DFT results

[r²SCAN] PbReF6 [R-3] (remark: doubtful: it relaxed to a cell whose proportions differ from the given one's by over 8%): ΔEf = -2.4 eV/atom
[GGA-PBEsol] Ge5Sb3 [Pm-3m] (remark: doubtful: the cell and its end members may not have kept one structure): mixing energy relative to Sb and Ge in the R-3m structure = 28.35 meV/atom
[HSE06+D3] HfN2O6F2 [P-3m1]: lowest optical phonon frequency at Γ (imaginary shown as negative) = -118.5 1/cm
[GGA-PBEsol] RbLiGeF6 [P312], +1.2% shear, axes [0001] and [1-100] (remark: without LO-TO splitting): top zone-centre optical mode = 585 1/cm
[GGA-PBEsol] B5N2SbPAs [Cm]: electronic density of states near the Fermi level (within about 0.4 eV) = 0.067 states/eV per atom, highest zone-center phonon frequency of the computed cell = 970.1 1/cm
[HSE] TiMnRhPb [F-43m]: ΔEf = 0.1 eV/atom
[LAK] HfPd2Zn [P63/mmc]: mean atomic volume = 18 Å³ per atom
[PET-OMat-S (machine-learned potential)] NiAs-type titanium monosulfide, +4.5% shear, axes [11-20] and [1-100] (remark: without LO-TO splitting): top zone-centre optical mode = 367 1/cm
[r2SCAN+SOC] Zn3CdSb4P4 [P1]: mean atomic volume = 24 Å³ per atom
[SCAN0] NaHSe (sodium hydrogen selenide) [R-3m]: calculated direct band gap = 4.718 eV
[r²SCAN] BeCd3Se2Te2 [Pmm2]: mass per unit volume = 5.508 g cm⁻³, mean NN distance = 2.605 Å, unit-cell edge length a = 4.261 Å, b-axis lattice constant = 4.303 Å, length of lattice vector c = 12.49 Å, avg. NN distance at the Cd site (4 neighbors) = 2.726 Å
[PBEsol+DMFT] Ti3TaN [Pm-3m]: largest long-lived d-shell local moment in the paramagnetic state = 0.074 Bohr magnetons, largest unscreened (instantaneous) d-shell local moment = 1.563 Bohr magnetons, quasiparticle mass enhancement = 1.127
[LDA] TiAu2Al [Fm-3m] (remark: doubtful: the average over energy may be far from the value at the Fermi level itself, and can even change the other way): electronic density of states near the Fermi level (within about 0.2 eV) = 0.577 states/eV per atom
[r2SCAN+D4] CdSiP2 (cadmium silicon phosphide) [I-42d]: calculated direct band gap = 1.604 eV [measured: smallest direct gap 2.71 eV (300 K, reflectance spectra)]
[MACE-MPA-0 (machine-learned potential)] CaZn2Al2 [P4/mmm]: ΔEf = -0.3 eV/atom
[HSE12s] TiVC [I-42d]: electronic density of states near the Fermi level (within about 0.4 eV) = 0.387 states/eV per atom
[r²SCAN] Sc3Mn2Pd [P4/mmm]: mean atomic volume = 19 Å³ per atom
[r2SCAN+D3(BJ)] HfSeTe [P3m1], uniaxial strain ε = +3.6% along [11-20]: lowest optical phonon frequency at Γ (imaginary shown as negative) = 16.11 1/cm
[TM] Pb4SSe2Te [R3m]: calculated E_gap = 0.6 eV
[GGA-PBEsol] Nb (niobium) [Fddd]: mean atomic volume = 18 Å³ per atom [measured: Nb (Im-3m): volume 18.56 Å³/atom (diffraction)]
[r²SCAN] LiCdPS4 [I-4]: mass per unit volume = 2.804 g cm⁻³, mean NN distance = 2.175 Å, unit-cell edge length a = 6.004 Å, length of lattice vector c = 9.155 Å, mean first-shell distance at the S site = 2.049 Å
[GGA-PBEsol] Hf4AlC2Te [P-6m2]: ΔEf = -0.8 eV/atom
[GGA-PBEsol] Cu2ZnSnS2Te2 [Fmm2]: ΔEf = -0.3 eV/atom
[r²SCAN] HfPt3 [Pm-3m], in the VPt3 lattice: lowest optical phonon frequency at Γ (imaginary shown as negative) = 140.4 1/cm